Calculated properties

[HSE06] Ti2Rh (space group I4/mmm), W substituting for Rh, 1 in 9: near-Fermi-level density of states (DOS, window half-width ≈ 0.4 eV) = 0.560 states/eV per atom
[MACE-MPA-0 (machine-learned potential)] TiNb2Ga2 (space group P4/mbm, #127): elastic tensor component C44 = 118.9 GPa, ν (Hill average) = 0.270, polycrystalline P-wave velocity = 6.138 km s⁻¹, speed of sound (shear waves, polycrystal) = 3.448 km s⁻¹, Debye temperature from elastic constants = 445.7 K
[PET-OMat-S (machine-learned potential)] Fe6Co2PdPtNi2 (space group Cm, #8): G_Hill = 63.05 GPa, isotropic Young's modulus in the Voigt–Reuss–Hill (VRH) scheme = 166.1 GPa, highest phonon frequency at q = 0 for the cell used in the calculation = 273.5 cm⁻¹, excess enthalpy over a mechanical mixture of Amm2 Fe3CoPtNi and Amm2 Fe3CoPdNi = -2.010 meV/atom, ν (Hill average) = 0.317, polycrystalline P-wave velocity = 4.876 km s⁻¹
[PBEsol] Mg6TiO8 (space group Fm-3m, #225), neutral H at an interstitial site, 30-atom simulation cell, with respect to the elemental phases: defect formation energy = 1.5 eV
[r²SCAN] SnGe4Si7 (space group Cm, #8), substitutional In on the Ge site (site 3 of 4), 1 of 12 replaced: unit-cell parameter a = 14.80 Å, b lattice parameter = 3.952 Å, unit-cell parameter c = 9.508 Å, mean dopant-site bond length (CN = 4) = 2.534 Å, relative change in volume per atom = 1.322 %
[AM05] orthorhombic CaZrO3 (space group Pnma, #62), substitutional Ta on the Ca site, 1 of 8 replaced: net spin magnetisation per cell = 0.999 μB, maximum site-projected spin moment = 0.485 μB
[r²SCAN] Ti2PtAl3 (space group P6_3/mmc, #194), neutral Al antisite on the Pt site, simulation box of 36 atoms (remark: doubtful): net spin magnetisation per cell = 12.18 μB
[r2SCAN+rVV10] FrInO2(1 1 0) (space group I-42d, #122), thickness t = 11.2 Å: electron affinity χ = 3.0 eV
[r²SCAN] Mg3CdTa4Cu16 (space group P-43m, #215): ΔH_f = 0.1 eV atom⁻¹
[PBEsol] CsTlCu2Cl4(1 0 0) (space group I222, #23), thickness t = 18.4 Å: calculated minimum direct band gap = 2.682 eV
[HSE06] Ga7Al3(1 0 0) (space group C2/m, #12), thickness t = 7.4 Å: calculated energy gap = 0.0 eV
[PET-MAD-S 1.6 (machine-learned potential)] SrIrGe3 (space group Fmm2, #42): volume per atom = 20 Å³ per atom
[LDA] monoclinic GeO2 (space group P21/c), (001) surface, 7.0 Å film (remark: doubtful: it includes the strain energy of another functional's geometry): surface energy per unit area = 1.6 J m-2
[vdW-DF-cx] rhombohedral CrCl3, nanosheet, thickness of 2 layers: net spin moment = 0.8 μ_B/atom
[SOGGA] InSnSb2 (space group R-3m, #166), substitutional Mg on the In site, 1 of 7 replaced (remark: doubtful: it includes the strain energy of another functional's geometry): substitution energy = -0.2 eV
[vdW-DF2] MgAuZn2(1 0 0) (space group I4/mmm, #139), thickness t = 4.0 Å: calculated energy gap = 0.0 eV
[HSE06] Sr2CaAg3(10-10) (space group P-3m1, #164), thickness t = 13.9 Å: near-Fermi-level density of states (DOS, window half-width ≈ 0.2 eV) = 0.685 states/eV per atom
[PBEsol] α-Sr2VO4 (space group I4/mmm): unit-cell parameter a = 3.778 Å, unit-cell parameter c = 12.56 Å; vs measured: a = 3.837, c = 12.543 Å (powder, 280 K, high-resolution synchrotron XRD)
[r²SCAN] Sc6MoAs2 (space group P-62m, #189), substitutional Ta on the Sc site (12-fold site), 1 of 18 replaced: substitution energy = 0.6 eV
[PBEsol+SOC] LaSAt (space group R-3m, #166), substitutional As on the S site, 1 of 8 replaced (remark: doubtful: the moment doesn't fit the electron count, so bands are partly filled on this k-mesh): net spin magnetisation per cell = 0.887 μB, maximum site-projected spin moment = 0.207 μB, maximum on-site orbital magnetic moment (absolute value) = 0.022 μB
[r²SCAN] V5Si (space group Cmmm), (100) surface, 6.1 Å film: mean nearest-neighbour distance = 2.491 Å, film thickness (nucleus to nucleus) = 4.115 Å, shortest interatomic contact = 2.460 Å
[r²SCAN] HfTi2VN4 (space group P4mm, #99), substitutional Sn on the Ti site (site 1 of 2), 1 of 8 replaced (remark: doubtful: the cells may be in different spin or electronic states, so their differences needn't come from the stated change): unit-cell parameter a = 3.087 Å, unit-cell parameter c = 8.630 Å, relative change in volume per atom = 3.341 %
[PBEsol] Sr2FeAlO6 (space group P4/mmm, #123), neutral vacant O site (next to 1 Al and 1 Fe), simulation box of 40 atoms (remark: doubtful): net spin magnetisation per cell = 13.73 μB
[PET-MAD-S 1.6 (machine-learned potential)] Sn4Ge4SeTe7 (space group P1, #1), neutral Se antisite on the Te site (site 3 of 7), 32-atom simulation cell, with respect to the elemental phases: defect formation energy = -0.2 eV